{"formula": "CoZr3Ni2Si3", "sg": "No. 156", "xc": "SevenNet-0 (machine-learned potential)", "remark": "doubtful: it relaxed to a cell whose proportions differ from the given one's by over 8%", "V/N [Å^3/atom]": 17}
{"formula": "rhodochrosite (MnCO3)", "sg": "No. 167", "xc": "SCAN", "net magnetization [μB per atom]": 0.0}
{"formula": "CsLuTi2O6", "sg": "No. 38", "case": "at 4.5 GPa", "xc": "AM05", "direction-averaged hole mass mh (harmonic mean) [m0]": 1.415}
{"formula": "CoBrCl", "case": "sheet, +1.5% biaxial strain in its plane", "xc": "GGA-PBEsol", "remark": "doubtful: the gap is so narrow that the bands may be crossed or inverted", "calculated band gap Eg [eV]": 0.0}
{"formula": "HfTeF2", "sg": "No. 123", "case": "+2% biaxial strain in the (001) plane", "xc": "GGA-PBEsol", "lowest optical-branch frequency at the BZ center (negative for an imaginary mode) [cm-1]": -54.52}
{"formula": "Ba2SnTiO6", "sg": "No. 99", "case": "started as Pm", "xc": "GGA-PBEsol", "calculated minimum direct band gap [eV]": 2.591}
{"formula": "GeSe2", "case": "isolated sheet", "xc": "GGA-PBE", "remark": "doubtful", "near-Fermi-level density of states (DOS, window half-width ≈ 0.2 eV) [states/eV per atom]": 0.283}
{"formula": "BrF3", "sg": "No. 36", "measured": "volume 16.07 Å³/atom (diffraction)", "xc": "r²SCAN+D3(BJ)", "V/N [Å^3/atom]": 16}
{"formula": "AlInAs2", "sg": "No. 156", "xc": "GGA-PBEsol", "D_calc [g/cc]": 5.140, "⟨dNN⟩ [Å]": 2.531, "unit cell dimension a [Å]": 4.026, "length of lattice vector c [Å]": 20.14, "average As-site bond length (first coordination sphere) [Å]": 2.613}
{"formula": "NaCoCl3", "sg": "No. 63", "xc": "MACE-MPA-0 (machine-learned potential)", "remark": "without LO-TO splitting", "highest-frequency Γ mode without LO–TO splitting [cm-1]": 228}
{"formula": "Hf2TiVN4", "sg": "No. 10", "case": "-0.8% biaxial strain in the (001) plane", "xc": "GGA-PBE", "V/N [Å^3/atom]": 11}
{"formula": "CdIn2GeO6", "sg": "No. 187", "case": "on the lattice of CdIn2SiO6", "xc": "PBE+D3(BJ)", "⟨dNN⟩ [Å]": 1.993, "Ge-site bond length averaged over the 2 nearest neighbours [Å]": 1.790}